DFT results

HSE03 run on Hf2TiSnO8 (Cm) finished: theoretical band gap = 4.38 eV
DFT-LDA run on KFeF3 (I4/mcm), neutral K vacancy, 30-atom cell finished: density of states within about 0.4 eV of the Fermi level = 0.651 states/eV per atom, spin polarisation near the Fermi level = -99.97 %, net spin moment of the cell = 25 μB, largest spin moment on one atom = 3.775 μB
GGA-PBEsol run on ferroelectric LN, (11-20) slab, 7.7 Å film finished: electron affinity = 4.53 eV [observed: LiNbO3 (R3c): electron affinity 1.5 eV]
GGA-PBEsol run on orthorhombic PtSi (Pnma), (100) surface, 11.2 Å film finished: mean distance to the nearest neighbour = 2.397 Å, distance between the film's outermost nuclei = 10.16 Å, shortest distance between two atoms = 2.351 Å
PBE+D3(BJ) run on BiSb3Te6 (Pm), nanosheet, 2 layers finished: electron affinity = 4.30 eV
GGA-PBEsol run on MnFe2 (P-3m1), (10-10) surface, 13.6 Å film finished: magnetic moment = 1.83 μB/atom
rev-vdW-DF2 run on C (R-3m), sheet, 3 layers finished: work function = 4.44 eV [observed: C (P63/mmc): work function 4.8 eV (film, 7 layers, Kelvin probe force microscopy in ultra-high vacuum)]
DFT-LDA run on yttrium tetraboride (P4/mbm), C-for-B substitution (site 2 of 3), 1 in 32 finished: substitution energy = 1.17 eV